DFT results

Sn₃N₄ (tin nitride) (P31c); LAK; electron band mass 0.13 mₑ
PtOSe (P3m1); GGA-PBEsol (remark: doubtful: it includes the strain energy of another functional's geometry); E_form -0.30 eV per atom
ZnSn₅O₆, 2D sheet; GGA-PBE (remark: doubtful); electron affinity 1.98 eV
In₂NP (P-6m2); PBE+D3(BJ); E_form 0.61 eV per atom
CuAlNBr (I2₁2₁2₁), (001) plane strained biaxially by -0.8%; GGA-PBEsol; E(ε) − E(0) 1.313 meV/atom; mean in-plane stress (negative in compression) -1.578 GPa
cubic zirconium nitride, (001) plane strained biaxially by -1.2%; GGA-PBEsol; volume per atom 11.6 Å^3/atom; vs experiment: unstrained ZrN (Fm-3m): volume = 11.99 Å³/atom (diffraction)
Ta₂V₃CN₄ (I4/mmm); r2SCAN meta-GGA; D(E) averaged from about 0.2 eV below to about 0.2 eV above E_F 0.626 states/eV per atom
NbMoS₄, 2D sheet, in-plane uniaxial ε = +1.5%, ⊥ shortest lattice translation, other dimensions kept constant; r2SCAN meta-GGA; work function 6.18 eV
MnPdPt₂ (P4mm), same cell size and shape as MnPdCo₂; GGA-PBE; nearest-neighbor distance averaged over all atoms 2.527 Å; average first-shell bond length around the Pt site 2.669 Å
WTiO₄ (Cmmm); MACE-MPA-0 (machine-learned potential) (remark: doubtful: it relaxed to a cell whose proportions differ from the given one's by over 8%); volume per atom 11.6 Å^3/atom
NbO (niobium monoxide) (Pm-3m), (001) plane strained biaxially by +2%; GGA-PBEsol; computed E_gap 0.00 eV; vs experiment: unstrained NbO (Pm-3m): band gap = 0 eV (a metal, no gap)
LaYAl₂O₆ (Fm-3m); GGA-PBEsol; electron band mass 0.48 mₑ
hexagonal Gd2O3 (P-3m1), +2.4% uniaxial strain along [0001]; GGA-PBE; strain averaged over the two transverse directions -0.577 %
Pb4Sn3Se7 (R-3m), +2% biaxial strain in the (0001) plane; vdW-DF; volume per atom 32.0 Å^3/atom
CuInF₄ (C2/m); r2SCAN meta-GGA; computed E_gap 0.15 eV
HfTa₃C₄ (C2/m), (100) plane strained biaxially by -1%; GGA-PBEsol; volume per atom 11.1 Å^3/atom
V₂CO (R-3m); PET-OMat-S (machine-learned potential); bulk modulus B 188 GPa
Fe₁₁Ni (P-6m2), same cell size and shape as Ru₁₁Ni; GGA-PBE; computed E_gap 0.00 eV
Ba₂PCl (R-3m), uniaxially strained by +3% along [1-100]; DFT-LDA (remark: doubtful); average electronic part of the relative permittivity 6.493; polarization-averaged long-wavelength refractive index 2.548
LiMg6GaO8 (P4/mmm), +2% uniaxial strain along [110], other dimensions held; vdW-DF-cx (remark: doubtful); hole effective mass m_h* harmonically averaged over directions 1.380 mₑ
SnSi₅C₆ (P3m1); mBJ; computed E_gap 1.65 eV
Sc₂GaN₃ (P-3m1), (0001) plane strained biaxially by -0.75%; GGA-PBE; a 3.137 Å; c-axis length 7.613 Å; mass per unit volume 5.160 g/cc; nearest-neighbor distance averaged over all atoms 2.201 Å; shortest Sc–neighbor distance in the first coordination shell 2.222 Å; first-shell Sc bond distance (max.) 2.241 Å
ordered GaAs₀.₂₅Sb₀.₇₅ (P-43m); PET-OMat-S (machine-learned potential); lowest q = 0 optical phonon frequency ν_opt (minus sign if imaginary) 54.49 1/cm
ordered Zn₀.₅Hg₀.₅Se₀.₅Te₀.₅ (Pmm2), (100) plane strained biaxially by +0.5%; Stillinger-Weber (force field) (remark: without LO-TO splitting); ω_max(Γ) 302 1/cm
GeSi₁₁ (Cm), (001) plane strained biaxially by -2.4%; r2SCAN meta-GGA; mean in-plane stress (negative in compression) -5.110 GPa
Ca₂TeSeO₆ (Pm); GGA-PBEsol; E_form -1.95 eV per atom
wurtzite gallium arsenide, (10-10) plane strained biaxially by +1%; PBEsol+D3; lowest q = 0 optical phonon frequency ν_opt (minus sign if imaginary) 53.62 1/cm
InB₄Sb₅ (R3m); DFT-LDA; E_form 0.40 eV per atom
Sn₇Si₅ (Cm); SevenNet-0 (machine-learned potential); arithmetic mean of the Voigt and Reuss shear moduli 13.36 GPa; Young's modulus (Voigt–Reuss–Hill average) 36.71 GPa; VRH Poisson's ratio 0.374; Vickers hardness (empirical model) 2.017 GPa; longitudinal wave velocity of the polycrystalline aggregate 3.773 km s⁻¹; aggregate shear-wave velocity V_S 1.693 km s⁻¹
indium antimonide-IV (Cmcm), uniaxially strained by -0.8% along [001]; GGA-PBEsol; computed E_gap 0.00 eV; vs experiment: unstrained InSb (F-43m): band gap = 0.17 eV (298 K)
ZnSe (P6422); SCAN (remark: doubtful); hole effective mass m_h* harmonically averaged over directions 0.391 mₑ; vs experiment: ZnSe (zincblende, F-43m): hole mass = 0.6 m_e (300 K)
Fe₃CoPtNi (P3m1), (0001) plane strained biaxially by -1.5%; PET-OMat-S (machine-learned potential); volume per atom 12.0 Å^3/atom